| crystal | symmetry | case | functional | remark | result | experiment |
|---|---|---|---|---|---|---|
| AlSeCl7 | P1, No. 1 | - | HSE06+D3(BJ) | - | computed minimum direct band gap 4.119 eV | - |
| cadmium mercury telluride (Cd2Hg3Te5) | R3m, No. 160 | - | r2SCAN | - | lowest zone-center optical phonon frequency (negative if imaginary) 16.35 cm⁻¹; orientation-averaged phonon thermal conductivity at 300 K 1.182 W/m·K; phonon thermal conductivity perpendicular to the c-axis at 300 K 1.304 W/m·K; directionally averaged lattice thermal conductivity at 300 K without isotope scattering 1.187 W/m·K | Hg0.6Cd0.4Te (alloy, F-43m): thermal conductivity = 0.924 W/(m K) (298 K, laser flash) |
| spinel MgV2O4 | Fd-3m | +1.6% uniaxial strain along [001], other dimensions held | SevenNet-0 (machine-learned potential) | not the ground state | energy difference ΔE with respect to the unstrained lattice 1.137 meV/atom; uniaxial stress (tension positive) 2.035 GPa | - |
| cadmium mercury telluride (Cd3Hg2Te5) | I-4m2, No. 119 | - | PBEsol | - | V/N 34 A^3/atom | - |
| lanthanum palladium indium silicide (LaPdIn2Si) | Imm2, No. 44 | - | MS1 | - | density of states within about 0.2 eV of the Fermi energy 0.243 states/eV per atom | - |
| La2Cu2Sn intermetallic | Immm, No. 71 | - | optB88-vdW | - | computed band-gap energy 0.0 eV | - |
| TiAg5 intermetallic | P4/mmm, No. 123 | - | MACE-MPA-0 (machine-learned potential) | without LO-TO splitting | highest Γ-point phonon frequency 192 cm⁻¹ | - |
| Ag2PbSiTe4 | I-42m, No. 121 | on the lattice of Ag2CdSiTe4 | r2SCAN | - | lowest zone-center optical phonon frequency (negative if imaginary) -32.24 cm⁻¹ | - |